rSCAN run on HfO₂(010) surface in Pca2₁, 5.1 Å film finished: ionization potential = 7.61 eV
LDA run on GeRh₂Si(010) surface in Pmc2₁, 6.4 Å film finished: electronic density of states near the Fermi level (within about 0.2 eV) = 0.405 states/eV per atom
PBEsol run on LaTaO4 in Cmc21, Ru substituting for Ta, 1 in 4 finished: net spin magnetic moment per cell = 3.001 μ_B, maximum local spin moment = 1.846 μ_B
PBE run on matlockite-type ClLaO(100) surface, 10.2 Å film finished: electron affinity (EA) = 1.19 eV
PBE+D3(BJ) run on Mo4SSeTe6 in Pm, sheet, 1 layer finished: average nearest-neighbor distance ⟨d_NN⟩ = 2.624 Å, out-of-plane distance between the outermost atoms = 10.35 Å, unit-cell edge length a = 3.377 Å, length of lattice vector b = 6.192 Å
PBE+D3(BJ) run on ZrMoS4 in P-6m2, Cl substituting for S (next to 3 Zr), under -1.6% of biaxial strain in the (0001) plane, 1 in 16 finished: ΔE_sub = -0.84 eV
PBEsol run on BFeNi, thin (010)-oriented layer, about 8 Å thick ({100} on the underlying tetragonal axes), with Mn for the outermost Fe finished: average nearest-neighbor distance ⟨d_NN⟩ = 2.027 Å, out-of-plane distance between the outermost atoms = 6.762 Å, shortest interatomic distance between a substituted site and the remainder of the film = 2.126 Å
PBEsol run on ScInN2 in R-3m, (11-20) surface, 6.5 Å film (remark: doubtful: the gap is so narrow that the bands may be crossed or inverted) finished: calculated smallest valence-to-conduction band gap at the same k-point = 0.111 eV
PBEsol run on PbSiC2 in P3m1, neutral Si-on-C antisite (site 6 of 6), 36-atom cell finished: mean outward displacement of first-shell atoms from the defect site = 0.226 Å, maximum displacement of a host atom from its unrelaxed position = 0.456 Å
PET-OMAD-S (machine-learned potential) run on CSi₃ in R3m, Al_{Si} center (next to 3 C), 1 in 21 finished: ΔE_sub = -0.84 eV
PBE run on As₂CoLi₂Mn(001) surface in P-4m2, 18.7 Å film (remark: doubtful) finished: γ_surf = 0.33 J/m2
PBEsol run on Si2CGe in Pmn21, (100) surface, 5.1 Å film finished: γ_surf = 1.41 J/m2
PBE run on Ca2N in R-3m, (11-20) surface, 8.9 Å film finished: electronic density of states near the Fermi level (within about 0.2 eV) = 0.254 states/eV per atom
PBE+D3(BJ) run on AgCuS in Cmcm finished: calculated E_g = 0.33 eV; vs measured: AgCuS (room-temperature orthorhombic (beta), Cmc21): band gap = 1.25 eV (powder, 300 K, diffuse reflectance)
PBEsol run on spinel Ge₃N₄, neutral V_{N} center, 28-atom cell finished: mean outward displacement of first-shell atoms from the defect site = 0.001 Å, maximum displacement of a host atom from its unrelaxed position = 0.143 Å
LDA run on C₆MoSi₂Ti₃ in C2, neutral V_{Si} center, 36-atom cell, from the pure elements (remark: doubtful: it includes the strain energy of another functional's geometry) finished: defect formation energy = 4.05 eV
PBEsol run on HgS₂Zn(11-20) surface in P3m1, 3.9 Å film finished: γ_surf = 0.24 J/m2
r2SCAN run on CNTiZr(110) surface in P4/mmm, 4.5 Å film finished: γ_surf = 1.48 J/m2
LDA run on stannite-type Cu₂GeSe₄Zn, Hg_{Cu} center, 1 in 8 finished: calculated HOMO-LUMO gap = 0.000 eV
PBE run on As₄In₅P(11-20) surface in R3m, 8.6 Å film finished: calculated smallest valence-to-conduction band gap at the same k-point = 0.977 eV
PBEsol run on InBNSb in P3m1 finished: bulk modulus K = 96 GPa
PW91 run on Cs₂S₃(100) surface in Cmc2₁, 15.1 Å film finished: electron affinity (EA) = 2.84 eV
PET-MAD-S 1.6 (machine-learned potential) run on GePt₂Si(010) surface in Pmc2₁, 6.1 Å film finished: γ_surf = 1.72 J/m2
LDA run on B1 OSr, Cl_{O} center, 1 in 16 finished: ΔE_sub = 3.37 eV